Q: What does MACE-MPA-0 (machine-learned potential) give for CeYAg4In2 (P4/mmm, #123)?
A: The volume is 22.4 Å³ per atom.

Task: estimate the SevenNet-l3i5 (machine-learned potential) result for Sr2CuAuO4 (C2/m, #12).
Answer: modulus of rigidity (Hill average) 31.00 GPa, Young's modulus (Voigt–Reuss–Hill average) 82.27 GPa, ν_H 0.327, longitudinal acoustic velocity (polycrystalline average) 4.277 km s⁻¹, aggregate shear-wave velocity V_S 2.169 km s⁻¹ and Debye temperature from elastic constants 288.8 K

Q: What does SCAN+rVV10 give for ZrSi3CGe3 (P3m1)?
A: The heat of formation is -0.03 eV atom⁻¹.

Q: What does DFT (r2SCAN) give for wurtzstannite Cu2CdGeS4 (uniaxially strained by +0.8% along [001])?
A: The volume is 19.9 Å³ per atom.
Measurements on unstrained Cu2CdGeS4 (Pmn21) find a volume of 19.85 Å³/atom (diffraction).

Task: estimate the DFT (PBEsol) result for HfZrSiO6 (I4mm, #107) (cell parameters taken from HfZrTiO6) (remark: doubtful).
Answer: harmonic mean of the directional hole effective masses 0.784 mₑ

Q: What does DFT (PBEsol) give for Cu2PbSeS2 (Cc, #9) (remark: without LO-TO splitting)?
A: The highest Γ-point phonon frequency is 300 1/cm.

Q: What does hybrid DFT (HSE06) give for Rb2TeBr2Cl2I2 (C2/m, #12) (ε = -4.5% along [010], all other strain components zero) (remark: doubtful)?
A: The conduction-band effective mass is 0.48 mₑ.

Q: What does WC give for PtTa2O6 (P42/mnm, #136) (remark: doubtful: a missing or small moment may come from starting with too little spin, or none)?
A: The calculated E_gap is 0.00 eV.

Task: estimate the GW (G0W0@PBE) result for C10H10Cl2HgN6O2 (P-1, #2).
Answer: calculated E_gap 4.94 eV

Q: What does N12 give for ZnGa2Se4 (Fd-3m)?
A: The calculated E_gap is 0.42 eV.
When ZnGa2Se4 (defective stannite, I-42m) is measured, the band gap is 2.44 eV (single crystal, 0 K, temperature-dependent optical absorption).

Q: What does B3PW91 give for K2HfHF5 (Amm2, #38) (under 4 GPa)?
A: The calculated E_gap is 7.10 eV.

Q: What does DFT (r2SCAN) give for LiAgSO4 (I-4, #82)?
A: The conduction-band effective mass is 0.59 mₑ.